Computed values

Q: What does LDA give for the InGaSbAs(112̄0) surface [P3m1] (4.2-Å-thick slab)?
A: The calculated Eg^dir is 1.324 eV.

Q: What does PBE+D3 give for the Ga₃PAs₂(101̄0) surface [P6₃mc] (3.4-Å-thick slab)?
A: The calculated Eg^dir is 1.874 eV.

Task: estimate the GGA-PBEsol result for SiGe [Pmma].
Answer: calculated Eg^dir 0.496 eV

Q: What does r²SCAN give for the (100) surface of Sr2MgWO6 [I4/m] (8.3 Å film)?
A: The calculated Eg^dir is 2.131 eV.
In the lab, bulk Sr2MgWO6 (I4/m) shows a band gap of 3.6 eV (powder, diffuse reflectance).

Q: What does AM05 give for the zinc-blende magnesium oxide(110) surface (4.9-Å-thick slab)?
A: The calculated Eg^dir is 2.893 eV.
Measurements on bulk MgO (magnesia, Fm-3m) find a band gap of 7.8 eV.

Task: estimate the PBE+D3(BJ) result for the (010) surface plane of gallium aluminum arsenide (Ga₃AlAs₄) [Cm] (6.1-Å-thick slab).
Answer: calculated Eg^dir 0.912 eV
Experimentally, Ga0.75Al0.25As (alloy, F-43m) has a band gap of 1.81 eV (film, 300 K, direct, reflectivity).

Q: What does GGA-PBEsol give for a (100) surface slab of silica (~8 Å thick, outermost O replaced by S)?
A: The calculated Eg^dir is 4.615 eV.

Task: estimate the HSE result for the AlBN₂(010) surface [Pmc2₁] (20.1-Å-thick slab).
Answer: calculated Eg^dir 3.187 eV

Task: estimate the PBE+D3 result for cadmium zinc sulfide (CdZnS₂) [P3m1].
Answer: calculated Eg^dir 1.448 eV

Task: estimate the LDA result for a sheet of Sn2PtS2Se4 [Cm] (2 layers).
Answer: calculated Eg^dir 0.788 eV

Q: What does GGA-PBE give for the (11-20) surface of Cd2SSe [P3m1] (8.6 Å film)?
A: The calculated Eg^dir is 1.662 eV.

Q: What does LDA give for the (11-20) surface of ScGaN2 [P3m1] (10.1 Å film)?
A: The calculated Eg^dir is 1.933 eV.

Q: What does GGA-PBEsol give for the Be₂CdZnTe₃Se(010) surface [Cm] (10.3-Å-thick slab)?
A: The calculated Eg^dir is 2.062 eV.

Q: What does GGA-PBEsol give for the In₂NAs(112̄0) surface [P3m1] (7.7-Å-thick slab)?
A: The calculated Eg^dir is 0.478 eV.

Q: What does HSE give for a sheet of BiSbS3 [R3m] (1 layer)?
A: The calculated Eg^dir is 1.700 eV.

Q: What does HSEsol give for the (112̄0) surface plane of mercury zinc telluride (HgZnTe₂) [R3m] (4.4-Å-thick slab)?
A: The calculated Eg^dir is 2.465 eV.